DFT-HSE06 predicts that a SnFe$_8$(001) slab (space group I4/mmm) (5.3 Å film) has a theoretical band-gap energy of 0.00 eV.

DFT-r2SCAN predicts that the (11-20) surface of NbW4Mo (space group P3m1) (9.0 Å film) has a theoretical band-gap energy of 0.00 eV.

DFT-PBEsol gives an α-VSr$_2$O$_4$(001) slab (space group I4/mmm) (12.6 Å film) a theoretical band-gap energy of 0.00 eV. When VSr2O4 (I4/mmm) is measured, the band gap is 0.2 eV (film, optical conductivity).

PBE0 predicts that MgHgGePbP$_4$ (space group I$\bar{4}$) has a theoretical band-gap energy of 1.51 eV.

HSE03 gives IrMgGe (space group P4/nmm) a theoretical band-gap energy of 0.00 eV.

DFT-PBEsol gives Ru$_6$Ti$_2$C (space group Fm$\bar{3}$m) a theoretical band-gap energy of 0.00 eV.

mBJ predicts that Cu$_2$Ag$_4$AsPSe$_8$ (space group C2) has a theoretical band-gap energy of 0.45 eV.

AM05 predicts that AgPtAu2Al4 (space group P21) has a theoretical band-gap energy of 0.00 eV.

DFT-r2SCAN gives a K$_5$H$_4$F(100) slab (space group Immm) (5.9 Å film) a theoretical band-gap energy of 3.18 eV.

DFT-PBEsol gives the (110) surface of Mn5FeCo4 (space group P4/mmm) (7.9 Å film) (remark: doubtful) a theoretical band-gap energy of 0.00 eV.

HSE06+D3(BJ) gives Ti$_2$PS$_2$ (space group R$\bar{3}$m) a theoretical band-gap energy of 0.00 eV.

DFT-HSE06 predicts that the (001) surface of Sc4BBi2 (space group I4/mmm) (7.5 Å film) has a theoretical band-gap energy of 0.00 eV.

DFT-r2SCAN predicts that CoNiAg14 (space group Cmmm) has a theoretical band-gap energy of 0.00 eV.

WC gives AgPt$_2$Mg$_6$ (space group P$\bar{3}$m1) a theoretical band-gap energy of 0.00 eV.

DFT-HSE06 gives a (010) film of MnB4 (about 11 Å thick) a theoretical band-gap energy of 0.00 eV.

DFT-HSE06 predicts that a Zn$_2$Ag$_2$TeO$_6$(010) slab (space group C2/m) (13.8 Å film) has a theoretical band-gap energy of 2.27 eV.